Calculated properties

yttrium niobate (P2/c), -0.75% biaxial strain in the (010) plane
functional: PET-OMat-S+D3(BJ) (machine-learned potential)
energy relative to the unstrained cell: 1.409 meV/atom
mean in-plane stress, positive in tension: -2.459 GPa

IrPt3Ni4Si8 (iridium platinum nickel silicide) (Pm)
functional: GGA-PBEsol
lattice constant a: 7.828 Å
lattice constant b: 3.487 Å
lattice constant c: 7.852 Å
density: 9.621 g/cm³
mean distance to the nearest neighbour: 2.328 Å
β of the conventional cell: 95.10 °

W-Mo-Co compound WMoCo6 (P-6m2)
functional: GGA-PBEsol
volume: 11.1 Å³ per atom

Pb2ZrTiSe6 (lead zirconium titanium selenide) (Cm)
functional: r2SCANh
calculated smallest direct gap: 1.231 eV

vacancy-ordered double perovskite Rb2SnCl6 (Fm-3m)
functional: HSE06@PBE
calculated smallest direct gap: 3.797 eV
experimental value: optical gap = 4.42 eV (powder, diffuse reflectance)

H-phase AlTi2N, +0.5% biaxial strain in the (10-10) plane
functional: GGA-PBE
density of states within about 0.2 eV of the Fermi level: 0.471 states/eV per atom

LiAgF2 (R-3m)
functional: GGA-PBE
density: 5.025 g/cm³
mean distance to the nearest neighbour: 2.063 Å
lattice constant a: 3.043 Å
lattice constant c: 18.89 Å
shortest distance from Ag to another atom: 2.079 Å

B6N5P (Cm), -1.2% biaxial strain in the (001) plane
functional: GFN1-xTB (tight binding)
mean electron mass: 1.41 electron masses

Ag-Ga compound AgGa3 (Cmmm)
functional: GGA-PBEsol
energy of formation: 0.01 eV per atom

TaTiSi2 (tantalum titanium silicide) (Cmmm), -3% biaxial strain in the (001) plane, other dimensions held
functional: GGA-PBEsol
remark: without LO-TO splitting
top optical phonon: 414 cm⁻¹

Na2AgCuO4 (sodium silver copper oxide) (Amm2), +1% biaxial strain in the (100) plane
functional: GGA-PBE
longest distance from Na to its first shell of neighbours: 2.628 Å
strain normal to the (100) plane: -0.206 %

IrRuGeSi (P4mm), -1% biaxial strain in the (001) plane
functional: GGA-PBEsol
lowest optical phonon at the zone centre (negative if imaginary): 49.19 cm⁻¹